Computed values

orthorhombic V4CdO10 (space group Amm2), +0.75% uniaxial strain along [001] | DFT-r2SCAN | first-shell Cd bond distance (max.) 2.214 Å | avg. transverse strain ε_T -0.095 %
beta-MoSi2 (space group P6_222), -1.5% uniaxial strain along [11-20] | DFT (LDA) (remark: doubtful: the gap is so narrow that the bands may be crossed or inverted) | theoretical minimum vertical band gap 0.528 eV
orthorhombic Co2PtAl3 (space group Cmmm) | MACE-MPA-0 (machine-learned potential) (remark: doubtful: it relaxed to a cell whose proportions differ from the given one's by over 8%) | bulk modulus K 193 GPa
rhombohedral Hg2Zn3S4Te (space group R3m) | DFT-r2SCAN | theoretical density 5.996 g/cm3 | average nearest-neighbor distance 2.418 Å | lattice parameter a 4.019 Å | c 50.69 Å | average first-shell bond length around the Hg site 2.635 Å
monoclinic Y2Pd6Al (space group C2/m) | DFT-r2SCAN | average first-shell bond length around the Pd site 2.839 Å
tetragonal BaMn2PSb (space group I4mm) | MACE-MPA-0 (machine-learned potential) | formation enthalpy -0.5 eV/atom
monoclinic C2H7ClN4O5 (space group P2_1/c), at 4 GPa | rVV10 | V/N 8 A^3/atom
tetragonal LiAgCrO4 (space group I-4), +3.6% uniaxial strain along [001] | DFT-r2SCAN | photon energy at which the absorption coefficient reaches 10 μm⁻¹ 1.995 eV | reflectance (589 nm) 29.59 % | n(589 nm) 3.174 | 589 nm extinction coefficient 0.780 | n(193 nm) 1.795 | 193 nm extinction coefficient 0.948
tetragonal Ni3Co4 (space group I4/mmm) | MACE-MPA-0 (machine-learned potential) (remark: without LO-TO splitting) | ω_max(Γ) 233 cm^-1
orthorhombic Mn2C (space group Pnnm), spins parallel | DFT-PBEsol | V/N 9 A^3/atom
Na5H4F (space group R-3m), -1% biaxial strain in the (0001) plane | DD-r2SCANH | theoretical minimum vertical band gap 7.207 eV
rhombohedral Ag4Sn3Se8 (space group R-3m), -1.6% biaxial strain in the (11-20) plane | DFT-PBEsol | V/N 24 A^3/atom
monoclinic KZr3O6 (space group Cm) | DFT-r2SCAN | V/N 14 A^3/atom
Sc2Pt8P (space group P4/mmm) | MACE-MPA-0 (machine-learned potential) | V/N 16 A^3/atom
tetragonal Ni4Au5 (space group I4/mmm) | DFT-PBEsol (remark: doubtful) | spin polarisation in the vicinity of the Fermi level -49.09 %
tetragonal TiCu4Al3 (space group P4/mmm) | PET-OMat-S (machine-learned potential) (remark: doubtful: it relaxed to a cell whose proportions differ from the given one's by over 8%) | V/N 14 A^3/atom
tetragonal In4GeS3 (space group I4/mmm), at 2 GPa | MACE-MPA-0 (machine-learned potential) | V/N 22 A^3/atom
orthorhombic BaSiOSe2 (space group P2_12_12_1) | SevenNet-0 (machine-learned potential) | Hill shear modulus 9.63 GPa | E_VRH 25.32 GPa | ν_H 0.314 | polycrystalline longitudinal sound velocity 2.898 km/s | polycrystalline transverse sound velocity 1.509 km/s | θ_D^el 168.3 K
rock-salt SrO | MS2 | V/N 17 A^3/atom [expt.: volume = 17.18 Å³/atom (diffraction)]
YPdGa (space group P-62m), -2.4% biaxial strain in the (0001) plane | r2SCAN-L | V/N 19 A^3/atom
Mg6S2SeTe3 (space group P3m1) | mTASK | electron effective mass m* 0.32 m_0
hexagonal GePBr (space group P6_3mc), at 2 GPa | HSEsol | theoretical band gap E_g 0.5 eV
rhombohedral LiYTi2O6 (space group R3), on the lattice of LiScTi2O6 | DFT-HSE06 | theoretical band gap E_g 4.9 eV
orthorhombic HfZrTi2As2 (space group Cmcm) | DFT-r2SCAN | average DOS within approximately ±0.4 eV of the Fermi level 0.535 states/eV per atom | E − E(I4mm ordering) -0.027 meV atom⁻¹